First-principles data

Within HSE06, Al₂RhNi [R3m] is found to have a theoretical band gap Eg of 0.00 eV.
VSi [P2₁3] was studied in HSE06, where its lowest zone-centre optic mode frequency (negative when imaginary) equals 166.5 cm⁻¹.
ordered Sn₁.₅Ge₀.₅C [Cm] was studied in PBEsol, where its volume per atom equals 19.4 Å3/atom.
Within PET-OMat-S (machine-learned potential), TaIr [Pnma] is found to have a lowest zone-centre optic mode frequency (negative when imaginary) of 86.23 cm⁻¹.
VCrIr3Mn3 [P-6m2] (+2% uniaxial strain along [11-20]) was studied in HSE06 (remark: doubtful: the cells may differ in a second way, such as a distortion that only some of them made, so their differences needn't come from the stated change), where its volume per atom equals 12.3 Å3/atom.
Within r²SCAN, SnZrHfN [P6̄m2] is found to have a ΔEf of -1.16 eV/atom.
Within PBEsol, In₂RuFeSc₂ [Amm2] (+3.6% uniaxial strain along [100], other dimensions held) (remark: without LO-TO splitting) is found to have an ω_max(Γ) of 271 cm⁻¹.
Within PBEsol, BN [F4̄3m] (+3% shear strain between [110] and [001]) is found to have a lowest zone-centre optic mode frequency (negative when imaginary) of 1006 cm⁻¹.
Within PET-OMat-S (machine-learned potential), ordered W₀.₄Mo₀.₆ [R3̄m] is found to have a lowest zone-centre optic mode frequency (negative when imaginary) of 153.9 cm⁻¹.
GeNb2GaSb2 [P-4m2] was studied in r²SCAN (remark: without LO-TO splitting), where its ω_max(Γ) equals 243 cm⁻¹.
Within PBEsol, InAu₃ [Pmmn] (+1.5% biaxial strain in the (001) plane) is found to have a near-Fermi-level density of states (DOS, window half-width ≈ 0.2 eV) of 0.327 states/eV per atom and a mean in-plane stress σ∥ (positive = tensile) of 1.700 GPa.
Within HSE06, HfV2WO10 [P4] is found to have a volume per atom of 13.4 Å3/atom.
PdNi₅Ti₂ [I4/mmm] was studied in LDA, where its theoretical band gap Eg equals 0.00 eV.
Within r²SCAN, Sc3In3Al2N8 [P2/m] (-3% uniaxial strain along [010]) is found to have a volume per atom of 10.9 Å3/atom.
When TaSi2 (P6422) is measured, the volume is 14.47 Å³/atom (diffraction). Within HSE06, TaSi2 [Cmcm] is found to have a volume per atom of 14.9 Å3/atom.
Within HSE12s, GaAlTe₃ [Cc] (-2% biaxial strain in the (100) plane) (remark: without LO-TO splitting) is found to have an ω_max(Γ) of 352 cm⁻¹.